Calculated properties

Q: What does r2SCAN-L give for a sheet of TaMo3Se8 (Pm) (1 layer)?
A: The WF is 5.33 eV.

Task: estimate the PBEsol result for the (0001) surface of Pd3AuBi6Sb2 (R-3) (7.9 Å film) (remark: doubtful: the cells may differ in a second way, such as a distortion that only some of them made, so their differences needn't come from the stated change).
Answer: WF 4.15 eV

Task: estimate the PBEsol result for a (11-20)-oriented Co2AgAl4 surface (R-3m, #166) (5.6 Å slab).
Answer: WF 4.25 eV

Q: What does HSEsol give for a (10-10)-oriented WTi2O6 surface (P-31m, #162) (17.2 Å slab) (remark: doubtful: this k-mesh is coarse for a metal)?
A: The WF is 3.21 eV.

Q: What does HSE06 give for a (100)-oriented Fe2TlSe2 surface (I4/mmm, #139) (7.2 Å slab) (remark: doubtful)?
A: The WF is 3.71 eV.

Task: estimate the r²SCAN result for a (100)-oriented La5CoAu2 surface (Pbam, #55) (4.5 Å slab).
Answer: WF 2.67 eV

Task: estimate the r²SCAN result for the (11-20) surface of HfAuZn4 (P6/mmm) (6.4 Å film).
Answer: WF 4.54 eV

Task: estimate the LDA result for the (100) surface of TlSe-type InGaSe2 (I4/mcm) (8.1 Å film).
Answer: WF 5.15 eV

Task: estimate the LDA result for a (100)-oriented Pt2Au2Cu3 surface (P-1, #2) (8.1 Å slab).
Answer: WF 5.37 eV

Task: estimate the LDA result for the (11-20) surface of MgSc4AgZn2 (R-3m) (11.9 Å film).
Answer: WF 3.22 eV

Task: estimate the PBEsol result for a (100)-oriented CaCoNiSi2 surface (I-4m2, #119) (5.8 Å slab).
Answer: WF 4.04 eV

Task: estimate the TM result for a (10-10)-oriented ZrNb2CN2 surface (P-3m1, #164) (5.5 Å slab).
Answer: WF 4.20 eV

Task: estimate the MGGAC result for a (110)-oriented Ta4Mn surface (I4/m, #87) (10.2 Å slab).
Answer: WF 4.24 eV

Task: estimate the PBEsol result for the (100) surface of CoCu5Al (I4mm) (5.2 Å film) (remark: doubtful: the cells may differ in a second way, such as a distortion that only some of them made, so their differences needn't come from the stated change).
Answer: WF 4.69 eV

Q: What does LDA give for a (100)-oriented NiAu2In surface (I4/mmm, #139) (4.0 Å slab)?
A: The WF is 4.64 eV.

Task: estimate the HISS result for a (10-10)-oriented PtNi3 surface (R-3m, #166) (6.0 Å slab).
Answer: WF 4.52 eV

Task: estimate the PBEsol result for a (001)-oriented NiAl12 surface (Im-3, #204) (11.2 Å slab).
Answer: WF 4.12 eV

Task: estimate the HISS result for a (110)-oriented Sr2PdAg surface (Fm-3m, #225) (5.3 Å slab) (remark: doubtful).
Answer: WF 2.33 eV

Q: What does HSE12s+SOC give for an atomically thin sheet of TiTe2 (P63mc, #186) (1-layer-thick film) (remark: doubtful)?
A: The WF is 4.72 eV.
In the lab, TiTe2 (1T-CdI2 type, P-3m1) shows a work function of 5.5 eV ((001) face, very-low-energy electron diffraction).

Q: What does LDA give for a (110) film of Zr3AlN (about 10 Å thick, with In for the outermost Al)?
A: The WF is 3.04 eV.

Task: estimate the HSE06 result for a (100)-oriented Mg5In2Ga surface (I4/mmm, #139) (8.9 Å slab).
Answer: WF 3.89 eV

Task: estimate the LDA result for a (010)-cut slab of Bi2InSbTe6 (slab thickness of about 10 Å, indexed in the ordered cell, Sb atoms nearest the surface replaced with Sc).
Answer: WF 4.23 eV

Q: What does r²SCAN give for the (100) surface of Pb2SnS3 (Immm) (6.2 Å film)?
A: The WF is 4.24 eV.

Task: estimate the HSE06 result for a (11-20)-oriented La2NiCuO6 surface (R-3, #148) (10.9 Å slab).
Answer: WF 5.79 eV